Calculated properties

Experiment gives unstrained TiO2 (anatase, I41/amd) a band gap of 3.2 eV. anatase TiO2 (+2% biaxial strain in the (001) plane, other dimensions held) was studied in GW (G0W0@PBE), where its calculated E_gap equals 3.41 eV.